{"formula": "SiSe₂", "sg": "I4̄2d, #122", "xc": "r2SCAN meta-GGA", "volume [Å³/atom]": 26.4, "experimental value": "SiSe2 (Ibam): volume 28.25 Å³/atom (diffraction)"}
{"formula": "Zr₂B", "sg": "R3̄m, #166", "xc": "DFT (PBEsol)", "volume [Å³/atom]": 16.5}
{"formula": "Zn₄TeSSe₂", "sg": "I4̄, #82", "case": "1/1 superlattice", "xc": "HSE06 hybrid DFT", "volume [Å³/atom]": 23.6}
{"formula": "SrO", "sg": "P6₃/mmc, #194", "xc": "r2SCAN+SOC", "volume [Å³/atom]": 16.9, "experimental value": "SrO (Fm-3m): volume 17.01 Å³/atom (diffraction)"}